Computed values

Compound, Symmetry, System, Theory, Remark, Result, measured
monoclinic La4GaPS2, No. 10, -, r2SCAN+SOC, -, mean atomic volume 27.7 Å³ per atom, -
tetragonal ScRhZn2, No. 139, -, r2SCAN-L, -, N(E) within ~0.2 eV of E_F 0.327 states/eV per atom; average electron speed at the Fermi level 6.751 10⁵ m/s, -
tetragonal Cd2Zn2SeTe3, No. 115, -, GGA-PBEsol, -, hole conductivity effective mass (directional harmonic mean) 0.152 mₑ; shear modulus (VRH average) 17.85 GPa; isotropic Young's modulus in the Voigt–Reuss–Hill (VRH) scheme 47.67 GPa; stiffness matrix element C11 77.09 GPa; stiffness matrix element C12 26.58 GPa, -
monoclinic Sc3In3Ga2N8, No. 10, -, PET-OMat-S+D3(BJ) (machine-learned potential), -, compression modulus 188 GPa, -
Ag2CdSe4, I41/a, at 2 GPa, r2SCAN+rVV10, doubtful: the cell's symmetry or starting geometry may have kept it from a lower structure, mean atomic volume 21.9 Å³ per atom, -
white tin (elemental tin), -, +0.5% uniaxial strain parallel to [100], HSE, -, mean atomic volume 27.4 Å³ per atom, "unstrained Sn (I41/amd): volume 27.06 Å³/atom (298 K, diffraction)"
tetragonal NbSiBi, No. 129, -, PET-MAD-S 1.6 (machine-learned potential), -, shear modulus (VRH average) 66.93 GPa; isotropic Young's modulus in the Voigt–Reuss–Hill (VRH) scheme 167.5 GPa; stiffness matrix element C11 194.7 GPa; stiffness matrix element C12 88.93 GPa; stiffness matrix element C13 89.63 GPa; stiffness matrix element C33 119.2 GPa, -
orthorhombic GaAl2SbAs2, No. 44, -, r²SCAN, -, mean atomic volume 24.8 Å³ per atom, -
monoclinic Sn5Si7, No. 8, -, SG4, -, mean atomic volume 26.9 Å³ per atom, -
monoclinic MgV2S6, No. 12, biaxially strained by -3% in the (001) plane, GGA-PBEsol, -, strain energy E_s 8.114 meV atom⁻¹; average in-plane stress (tensile positive) -1.974 GPa, -
trigonal Mg2Al2S2Se3, No. 164, -, r2SCAN+D3(BJ), -, minimum optical phonon frequency ω_min at the Γ point (imaginary modes negative) 39.90 cm⁻¹, -
rhombohedral As2SSe2, No. 166, -, rVV10, without LO-TO splitting, ω_max(Γ) 246 cm⁻¹, -
trigonal GaB2P3, No. 156, -, r²SCAN, -, mean atomic volume 14.3 Å³ per atom, -
tetragonal CsMgAs, No. 129, -, r²SCAN, -, "minimum optical phonon frequency ω_min at the Γ point (imaginary modes negative) 57.68 cm⁻¹; lattice thermal conductivity at 300 K, averaged over x, y and z 2.414 W m⁻¹ K⁻¹; phonon thermal conductivity κ_ph in the plane normal to c at 300 K 3.236 W m⁻¹ K⁻¹; directionally averaged lattice thermal conductivity at 300 K without isotope scattering 2.449 W m⁻¹ K⁻¹", -
tetragonal Al6P2As3Sb, No. 115, -, GGA-PBEsol, doubtful, average electron effective mass 0.35 mₑ, -
trigonal TiNb2CN2, No. 156, -, PET-OMat-S (machine-learned potential), -, ΔH_f -0.90 eV atom⁻¹, -